First-principles data

PBEsol predicts that ordered Zr0.25Ti0.75O2 in C222 has a theoretical smallest direct gap of 2.264 eV.
Experiment gives LiNbO3 (R3c) at ambient pressure a smallest direct gap of 4.3 eV (single crystal, 298 K, direct transition). HSE06@PBE gives paraelectric LiNbO3 (4 GPa) a theoretical smallest direct gap of 4.663 eV.
HSE06@PBE predicts that K5NaTe3 in P-62m (same cell size and shape as K5NaSe3) has a theoretical smallest direct gap of 2.133 eV.
LDA gives KLaHf2O6 in Amm2 (4 GPa) a theoretical smallest direct gap of 3.585 eV.
HSE06@PBE gives cubic perovskite CsPbF3 a theoretical smallest direct gap of 3.320 eV.
HSE06@PBE gives CSi3O8 in Fmm2 a theoretical smallest direct gap of 7.242 eV.
HSE06@PBE predicts that Ga2Al2SiO8 in Cm ((001) in-plane biaxial strain of -0.75%) has a theoretical smallest direct gap of 5.456 eV.
Experimentally, InP (P63mc) has a band gap of 1.42 eV (nanostructure, 300 K, photoluminescence). WC gives wurtzite InP in P63mc a theoretical smallest direct gap of 0.373 eV.
r²SCAN gives SnTiO3 in Amm2 (at 10 GPa) a theoretical smallest direct gap of 1.823 eV.
WC predicts that La2ScAlO6 in P4/mmm (1.5 GPa) has a theoretical smallest direct gap of 2.837 eV.
HSEsol predicts that TiSiO4 in C2 (+1.5% biaxial strain in the (001) plane, other dimensions held) has a theoretical smallest direct gap of 5.296 eV.
AM05 gives BePbSSe in R3m (remark: doubtful: it relaxed to a cell whose proportions differ from the given one's by over 8%) a theoretical smallest direct gap of 1.935 eV.
PBE predicts that AgLiCl2 in R-3m has a theoretical smallest direct gap of 3.062 eV.
GW (G0W0 from PBE) gives ScCu2AlO4 in P-3m1 a theoretical smallest direct gap of 3.420 eV.
r2SCAN+rVV10 gives AlB3N4 in C2/m a theoretical smallest direct gap of 3.187 eV.
HSE06@PBE predicts that ordered LiTa0.5Nb0.5O3 in R3 has a theoretical smallest direct gap of 6.066 eV.
r²SCAN predicts that KLaSn2O6 in P4/mmm ((001) in-plane biaxial strain of +0.8%) has a theoretical smallest direct gap of 2.717 eV.
PBE gives YSc6InN8 in C2/m (12 GPa) a theoretical smallest direct gap of 0.368 eV.
LDA (VWN) predicts that Zn2GeS3 in P3m1 has a theoretical smallest direct gap of 1.282 eV.
HSE06@PBE predicts that ordered Cd0.5Zn0.5S in Cm (+1% [001] uniaxial strain, lateral dimensions fixed) has a theoretical smallest direct gap of 2.488 eV.
PBE gives NbFe2Al in Fm-3m (same cell size and shape as VFe2Al) (remark: doubtful: the gap is so narrow that the bands may be crossed or inverted) a theoretical smallest direct gap of 0.017 eV.
HSE03 gives B4Sb3P in P-43m a theoretical smallest direct gap of 1.255 eV.
PBE gives perovskite KZnF3 in Pm-3m (uniaxial [001] strain of -1.5%) a theoretical smallest direct gap of 5.278 eV.
HSE06 gives an atomically thin sheet of ZrTiSnSe6 (biaxially strained in plane by +1.2%) a theoretical smallest direct gap of 1.385 eV.
HSE06 gives GeSiO4 in C2221 a theoretical smallest direct gap of 6.321 eV.
Measurements on BP (F-43m) find a smallest direct gap of 4.25 eV (film, photo- and electroreflectance). GFN1-xTB (tight binding) predicts that wurtzite BP in P63mc has a theoretical smallest direct gap of 2.622 eV.
PBE0 predicts that CsScI4 in Cmmm has a theoretical smallest direct gap of 3.288 eV.
HSE03 gives CuScSSe in Pmm2 a theoretical smallest direct gap of 2.549 eV.
GW (G0W0 from PBEsol) predicts that ordered Al0.75In0.25N in Cm (uniaxial [010] strain of +1.5%) has a theoretical smallest direct gap of 3.627 eV.
PBE0 predicts that SnC in P63mc has a theoretical smallest direct gap of 2.203 eV.
PBEsol predicts that Cd3S2Se in P3m1 has a theoretical smallest direct gap of 0.637 eV.
In experiments on CsSn0.5Ge0.5I3 (alloy, R3m), the band gap is 1.5 eV (film, optical absorption). r²SCAN gives ordered CsSn0.5Ge0.5I3 in P4/m a theoretical smallest direct gap of 0.274 eV.